B3LYP predicts that Li2PNO6 (space group #155) has a calculated width of the largest electronic gap close to E_F of 4.967 eV and a calculated occupied-unoccupied gap of 4.967 eV.

LDA predicts that PbSi5C6 (space group #156) has a calculated width of the largest electronic gap close to E_F of 0.521 eV and a calculated occupied-unoccupied gap of 0.521 eV.

PBEsol predicts that Ge6STe5 (space group #1) (remark: doubtful: the k-mesh, or the interpolation on it, may be too coarse) has a calculated width of the largest electronic gap close to E_F of 0.424 eV and a calculated occupied-unoccupied gap of 0.424 eV.

PBEsol0 gives a Cu_Hf center in monoclinic HfO2 (space group #14) (25% Cu doping) a calculated width of the largest electronic gap close to E_F of 3.914 eV, a calculated occupied-unoccupied gap of 1.885 eV, a cell spin magnetic moment of 1 Bohr magnetons and a maximum atom-resolved spin moment of 0.371 Bohr magnetons. As measured, undoped HfO2 (monoclinic, P21/c) has a band gap of 5.8 eV.

PBE+D3 predicts that Zn6S5Se (space group #156) has a calculated width of the largest electronic gap close to E_F of 1.741 eV and a calculated occupied-unoccupied gap of 1.741 eV.

HSE06@PBE gives a C_Ge center in GeSi5 (space group #164) (site fraction 1/6) a calculated width of the largest electronic gap close to E_F of 1.109 eV and a calculated occupied-unoccupied gap of 1.109 eV.

PW91 predicts that HfZrO4 (space group #119) has a calculated width of the largest electronic gap close to E_F of 4.028 eV and a calculated occupied-unoccupied gap of 4.028 eV.

LDA gives a Sb_Pb center in B1 PbTe (6.25% Sb doping) a calculated width of the largest electronic gap close to E_F of 0.349 eV and a calculated occupied-unoccupied gap of 0.000 eV. As measured, undoped PbTe (rock-salt, Fm-3m) has a band gap of 0.3 eV.

PBE predicts that CdZnSeTe (space group #160) has a calculated width of the largest electronic gap close to E_F of 0.781 eV and a calculated occupied-unoccupied gap of 0.781 eV.

HSE06@PBE predicts that a Vac_O^0 center (next to 1 Hf and 1 Zr) in HfZr3O8 (space group #111) (24-site supercell) has a calculated width of the largest electronic gap close to E_F of 3.716 eV and a calculated occupied-unoccupied gap of 2.078 eV.

PBEsol gives a neutral F interstitial in MgZnO2 (space group R-3m) (28-atom cell) a calculated width of the largest electronic gap close to E_F of 1.527 eV and a calculated occupied-unoccupied gap of 0.878 eV. In experiments on MgZnO2 (alloy, P63mc), the band gap is 4.5 eV (film).

PBE predicts that N substituting for Se (site 3 of 4) in MgZnSe2 (space group Cm) (25% N) has a calculated width of the largest electronic gap close to E_F of 0.662 eV and a calculated occupied-unoccupied gap of 0.000 eV.

PBE predicts that a Si_Al center (site 1 of 3) in GaAl3O6 (space group #146) (site fraction 1/12) has a calculated width of the largest electronic gap close to E_F of 4.402 eV and a calculated occupied-unoccupied gap of 0.000 eV. When GaAl3O6 (alloy, R-3c) is measured, the band gap is 7.88 eV (film, XPS energy-loss onset).

HSE03 predicts that SnSi4C5 (space group #156) has a calculated width of the largest electronic gap close to E_F of 1.152 eV and a calculated occupied-unoccupied gap of 1.152 eV.

HSE06 predicts that a Si_Bi center in a sheet of BiTeI (biaxial strain ε_∥ = +0.75%, Si doping level 25%) (remark: doubtful) has a calculated width of the largest electronic gap close to E_F of 0.823 eV.

PBE+D3 predicts that Bi2Sb2S3Se3 (space group #6) has a calculated width of the largest electronic gap close to E_F of 0.829 eV and a calculated occupied-unoccupied gap of 0.829 eV.